DFT results

thiospinel CuRh₂S₄; vdW-DF2; P-wave velocity 5.02 km s⁻¹; transverse acoustic velocity 2.47 km s⁻¹; Debye temperature (ΘD) 310 K
LiZnN (lithium zinc nitride) [F-43m]; PBE0; calculated E_gap 2.5 eV [experiment: band gap 1.98 eV (photoacoustic spectroscopy)]
β-lead(II) fluoride; optB88-vdW; cell parameter a 5.956 Å [experiment: a = 5.931 Å (fluorite)]
ZrSi2 [Cmcm]; PBE+D3; cell parameter a 3.665 Å; lattice parameter b 14.530 Å; lattice parameter c 3.644 Å [experiment: a = 3.698, b = 14.761, c = 3.665 Å (X-ray powder diffraction, on the paper's own axes)]
frohbergite (iron ditelluride); OFR2; net spin moment 0.0 μB/atom
rock-salt SnTe [Fm-3m]; r2SCAN+rVV10; bulk modulus B 47 GPa [experiment: bulk modulus 37.8 GPa (isotropic average of measured elastic constants)]
GdNi [Cmcm]; revPBE+D3; cell parameter a 3.635 Å; lattice parameter b 10.083 Å; lattice parameter c 4.204 Å [experiment: a = 3.778, b = 10.365, c = 4.221 Å (diffraction, on the paper's own axes)]
gillespite (BaFeSi₄O₁₀); AM05; cell parameter a 7.529 Å; lattice parameter c 16.350 Å [experiment: a = 7.516, c = 16.077 Å (gillespite)]
MnPt (platinum manganese) [P4/mmm]; vdW-DF-cx; V/N 14 Å³/atom [experiment: volume 14.66 Å³/atom (diffraction)]
spinel cadmium chromite [Fd-3m]; revPBE+D3; calculated smallest direct band-gap energy Eg,dir 1.58 eV
α-quartz-type gallium arsenate [P3₁21]; DFT (r2SCAN); bulk modulus B 38 GPa
La3Ni [Pnma]; DFT-PBE; cell parameter a 7.175 Å; lattice parameter b 10.254 Å; lattice parameter c 6.607 Å